GGA-PBEsol predicts that Bi2 S3(0001) in R-3c (9.3-Å-thick slab) has an ionisation energy of 4.77 eV.
r²SCAN gives a freestanding sheet of P1 Si1 a lattice parameter a of 3.520 Å and a z_max − z_min of the atomic positions of 4.365 Å.
GGA-PBEsol predicts that Ba1 Ga1 Zn3(100) in I4mm (4.5-Å-thick slab) has a surface energy γ of 0.86 J m⁻².
HSE gives a manganese dopant on a chromium site (MnCr) in Cr4 Hf1 W1 in F-43m (1/16 substitution) a ΔE_sub of 0.90 eV.
GGA-PBEsol predicts that Bi2 Cu1 O4(100) in I4/mmm (3.9-Å-thick slab) has a work function Φ of 4.80 eV. Experimentally, Bi2 Cu1 O4 (P4/ncc) has a work function of 5.79 eV (film, UPS secondary-electron cutoff).
r²SCAN predicts that a neutral oxygen-site vacancy (VO) (next to 2 Mg and 2 Ni) in Mg1 Ni2 O5 in C222_1 (32 atoms per supercell) has a computed HOMO-LUMO gap of 0.036 eV.
HSE gives a sulfur dopant on an antimony site (SSb) in Ga4 Sb2 Se1 Sn1 in I-42m (1/8 substitution) (remark: doubtful: it includes the strain energy of another functional's geometry) a ΔE_sub of 0.29 eV.
r²SCAN predicts that Co3 Ni2 Pd1(11-20) in P-6m2 (5.1-Å-thick slab) has a surface energy γ of 2.14 J m⁻².
SCAN+rVV10 gives a freestanding sheet of I6 Mg2 Mn1 in P-31m (2-layer stack) a cleavage energy E_cl of 0.17 J m⁻².
BLYP gives a copper dopant on a rhodium site (CuRh) in Al2 La1 Ni1 Rh1 in Cmme (1/6 substitution) a mean density of states in a window of roughly ±0.4 eV centred on E_F of 0.694 states/eV per atom.
GGA-PBEsol gives Br5 In2 K3 in I4/mmm an atomic volume of 34.6 A^3/atom.
PET-OMat-S (machine-learned potential) predicts that Au2 Mg1 Y1 in P4/mmm (remark: without LO-TO splitting) has an ω_max(Γ) of 216 cm^-1.